* TlBiSnS3 in No. 11: HSE06 calculated minimum direct band gap 1.38 eV, calculated fundamental gap including spin–orbit effects 0.94 eV, calculated lowest direct bandgap including spin-orbit interaction 1.06 eV
* C11H10BF2IN2 in No. 2: r2SCAN+rVV10 mean atoms-in-molecules (AIM) charge on C 0.14 e, mean atoms-in-molecules (AIM) charge on H 0.07 e, mean atoms-in-molecules (AIM) charge on B 2.43 e, mean atoms-in-molecules (AIM) charge on N -1.53 e, mean atoms-in-molecules (AIM) charge on I 0.13 e, mean atoms-in-molecules (AIM) charge on F -0.86 e
* Sc2MnZnC in No. 123: r2SCAN Sc 3d electron count per atom (filled states) 2.0, centroid of the occupied Sc 3d PDOS (E_F = 0) -2.01 eV, Mn 3d electron count per atom (filled states) 5.6, centroid of the occupied Mn 3d PDOS (E_F = 0) -2.95 eV, Zn 3d electron count per atom (filled states) 9.9, centroid of the occupied Zn 3d PDOS (E_F = 0) -7.05 eV
* Sc8C3N in No. 166: r2SCAN elastic tensor component C11 231 GPa, elastic tensor component C12 58.8 GPa, elastic tensor component C13 27.2 GPa, elastic tensor component C33 172 GPa, elastic tensor component C44 34.4 GPa, elastic tensor component C14 11.1 GPa
* Ba8Sn2P in No. 12: r2SCAN heat of formation -0.6 eV atom⁻¹
* Na3MnCr2O6 in C2/m: r2SCAN+U conduction-band effective mass along b 8.4 mₑ, electron mass in a direction 3° away from the perpendicular to the b–c plane 17 mₑ, electron effective mass along a direction 3° from [001] 38 mₑ
* BaSe2 in No. 12: r2SCAN+rVV10 mean atomic volume 32 Å3/atom [experiment: BaSe2 (C2/c): volume 33.10 Å³/atom (diffraction)]
* C24H46Cl2P2Pd in No. 2: r2SCAN+rVV10 Bader volume averaged over Pd sites 20.2 Å^3, Bader volume averaged over C sites 8.6 Å^3, Bader volume averaged over P sites 9.9 Å^3, Bader volume averaged over H sites 6.7 Å^3, Bader volume averaged over Cl sites 31.7 Å^3
* Mg2Pt5GaB2 in No. 127: r2SCAN bare plasma frequency ω_pl 4.73 eV, rms Fermi velocity ⟨v_F²⟩^(1/2) 6.12 ×10⁵ m/s, resistivity–mean free path product (ρλ) 15.1 ×10⁻¹⁶ Ω m², plasma frequency along the direction where it is lowest 3.38 eV, maximum Drude plasma frequency 6.66 eV, resistivity scaling figure of merit ρλ for the best axis 8.48 ×10⁻¹⁶ Ω m²
* La4InSn3 in Pmm2: r2SCAN mean atomic volume 32 Å3/atom
* La2GeO4Se in Pbcm: r2SCAN + spin-orbit coupling hole-band spin splitting 0.00 meV, spin-splitting coefficient α_VB 0.00 eV Å, spin splitting Δ_CB 0.00 meV, conduction-band spin-splitting coefficient α 0.00 eV Å
* Sr2Pt3Al5 in No. 72: r2SCAN mean atomic volume 20 Å3/atom